Calculated properties

TaNbO5 (space group Pmc2_1, no. 26), under biaxial strain of -0.75% in the (001) plane by GGA-PBEsol (remark: doubtful) -> hole mass (harmonic mean over directions) 4.725 m_e
BaSrHfSnO6 (space group Pmmm) by r2SCAN+rVV10 -> volume 13.9 Å³/atom
K2NaCl3 (space group P-3m1, no. 164), 17% unlike-species pairs, P3m1 ordering by HSE06@PBE -> computed band gap 6.12 eV
MgCdS2 (space group P3m1), -3% uniaxial strain along [11-20], other dimensions held by GGA-PBEsol -> mean distance to the nearest neighbour 2.444 Å, shortest distance from Cd to its first shell of neighbours 2.492 Å, longest distance from Cd to its first shell of neighbours 2.504 Å
Hg4SSeTe2 (space group P3m1, no. 156) by Stillinger-Weber (force field) -> volume 29.9 Å³/atom
Ag (space group Fm-3m) by RPBE -> volume 18.6 Å³/atom; vs observed: volume = 17.06 Å³/atom (diffraction)
SnO2 (space group R32) by GGA-PBE -> lowest optical phonon at the zone centre (negative if imaginary) -49.02 cm⁻¹
AuCuNiSn (space group Pmm2, no. 25) by r²SCAN -> density of states within about 0.2 eV of the Fermi level 0.407 states/eV per atom
alpha-vanadia, under biaxial strain of -3.6% in the (001) plane by r²SCAN -> hole mass (harmonic mean over directions) 3.520 m_e, energy relative to the unstrained cell 27.55 meV/atom, mean in-plane stress, positive in tension -9.699 GPa
CoNiGeSi (space group Pm, no. 6), +2% [001] uniaxial strain by GGA-PBEsol -> density of states within about 0.2 eV of the Fermi level 0.371 states/eV per atom, energy relative to the unstrained cell 2.203 meV/atom, uniaxial stress, positive in tension 3.209 GPa
P4S5 (space group P21/m), -0.75% uniaxial strain along [001] by r2SCAN+D3(BJ) -> longest distance from S to its first shell of neighbours 2.129 Å, mean transverse strain 0.208 %
Se (elemental selenium) (space group Pm-3m, no. 221) by vdW-DF-cx -> bulk modulus 74 GPa; vs observed: Se (phase not stated): bulk modulus = 9.1 GPa (measurement temperature between 1 and 300 K)